Computed values

PBEsol run on CuAl [P4/mmm] finished: density of states within about 0.2 eV of the Fermi energy = 0.289 states/eV per atom
HSE06@PBE run on HZO (HfZrO4) [P-4m2, No. 115], +3% strain applied along the [110] axis finished: calculated bandgap energy = 5.98 eV
AM05 run on NaCaLaBr6 [P312] finished: K0 = 24 GPa
RPBE+SOC run on Al10MoW [P312, No. 149], at p = 4 GPa finished: atomic volume = 15.3 Å3/atom
revTPSS run on ZrV5CN5 [P3m1], -1% biaxial strain in the (0001) plane finished: density of states within about 0.4 eV of the Fermi energy = 0.408 states/eV per atom
SCAN run on B1 calcium selenide, -0.75% strain applied along the [110] axis (remark: doubtful) finished: electron band mass = 0.39 mₑ
LDA (VWN) run on Zr2Sr2Se3Te3 [Amm2, No. 38] finished: density of states within about 0.2 eV of the Fermi energy = 0.210 states/eV per atom
PBE run on InAlPSb [P3m1] finished: density of states within about 0.2 eV of the Fermi energy = 0.077 states/eV per atom
PBEsol run on zinc-blende CdS [F-43m] finished: hole effective mass mh* harmonically averaged over directions = 0.270 mₑ; vs observed: CdS (wurtzite, P63mc): hole mass 0.8 m_e
PBEsol run on body-centered cubic elemental silver finished: density of states within about 0.2 eV of the Fermi energy = 0.279 states/eV per atom, mean magnitude of the group velocity on the Fermi surface = 13.73 10⁵ m/s, elastic stiffness coefficient c11 = 109.3 GPa, elastic stiffness coefficient c12 = 120.1 GPa, elastic stiffness coefficient c44 = 67.60 GPa
rev-vdW-DF2 run on In2Zn3S6 [P3m1, No. 156], +2.25% [1-100] uniaxial strain, lateral dimensions fixed finished: calculated bandgap energy = 0.00 eV; vs observed: unstrained In2Zn3S6 (P3m1): band gap 2.74 eV (powder, diffuse reflectance)
MACE-MPA-0 (machine-learned potential) run on Mo3TiN4 [P2/m, No. 10] (remark: without LO-TO splitting) finished: highest optical phonon frequency at Γ = 606 1/cm
PBEsol run on wurtzite BeO [P63mc], -0.5% biaxial strain in the (0001) plane finished: frequency of the lowest Γ-point optical mode (negative values denote imaginary frequencies) = 322.4 1/cm, ⟨ε∞⟩ = 3.123; vs observed: unstrained BeO (wurtzite, P63mc): electronic permittivity 3
RPBE run on NiCu [Pm-3m] (remark: doubtful: it includes the strain energy of another functional's geometry) finished: ΔE relative to the CuPt-type structure = 70.64 meV per atom
PBE+U run on Ca2MnP2O9 [C2/c] finished: a-axis length = 7.134 Å, cell length b = 15.42 Å, unit cell dimension c = 6.717 Å, β (conventional cell) = 120.4 deg
r2SCAN run on γ-zirconium monohydride [P4_2/mmc, No. 131] finished: atomic volume = 13.1 Å3/atom; vs observed: volume 13.01 Å³/atom (diffraction)